Computed values

## tetragonal LiZnPS4 (space group I-4, tetragonal)
r2SCAN+rVV10 results
average volume per atom: 20.9 A^3/atom
expt.: volume 20.96 Å³/atom (diffraction)

## cubic Nb2Co21B6 (space group Fm-3m, cubic)
revTPSS results
ρ: 8.86 g/cm3
total density of states (TDOS) at EF: 0.80 per eV per atom

## tetragonal RbTlCl4 (space group I41/a, tetragonal)
r2SCAN+rVV10 results
average volume per atom: 31.8 A^3/atom

## orthorhombic Sc4ZrN5 (space group Immm, orthorhombic)
linear response in r2SCAN results
electron-phonon coupling parameter λel-ph: 0.29

## monoclinic Sr3La(CN2)2F5 (space group Cm, monoclinic)
HSE06+D3 results
E_form: -2.52 eV per atom

## tetragonal Mn8Rh (space group I4/mmm, tetragonal)
r2SCAN+DMFT at 600 K with a fixed double counting, paramagnetic, with an assumed rate for phonons results
ρ(T = 600 K) calculated within DMFT: 138 micro-ohm cm
S (DMFT, 600 K): -1 uV/K

## tetragonal PrZnSbO (space group P4/nmm, tetragonal)
HSE06 hybrid DFT results
remark: 4f levels left out
calculated smallest valence-to-conduction band separation at the same k-point: 0.75 eV

## antiperovskite Sc3InN (space group Pm-3m)
r2SCAN meta-GGA results
shear elastic modulus: 89 GPa
elastic modulus (E): 212 GPa

## NaNdFeWO6 (space group P21)
HSE06 hybrid DFT results
remark: 4f levels left out
calculated smallest valence-to-conduction band separation at the same k-point: 1.80 eV
calculated Eg (with SOC): 1.74 eV

## cubic KNa2Sb(111) surface (space group Fm-3m, cubic)
r2SCAN meta-GGA results
surface energy: 0.33 J/m²

## monoclinic Sr2AgAl3 (space group Cm, monoclinic)
r2SCAN meta-GGA results
ρ: 3.99 g/cm3
E_compound − E_competing phases: 20 meV atom⁻¹
crystal binding energy relative to isolated atoms: 3.15 eV per atom
total density of states (TDOS) at EF: 0.63 per eV per atom

## orthorhombic NiSeO4 (space group Cmcm, orthorhombic)
Boltzmann equation in r2SCAN+U results
remark: without scattering by spins
maximum-to-minimum directional phonon thermal conductivity ratio at 300 K from r²SCAN+U: 1.43
smallest principal value of the r2SCAN+U lattice thermal conductivity tensor at 300 K: 9.27 W/(m·K)
average lattice thermal conductivity at 300 K from the Boltzmann transport equation with r2SCAN+U: 10.86 W/(m·K)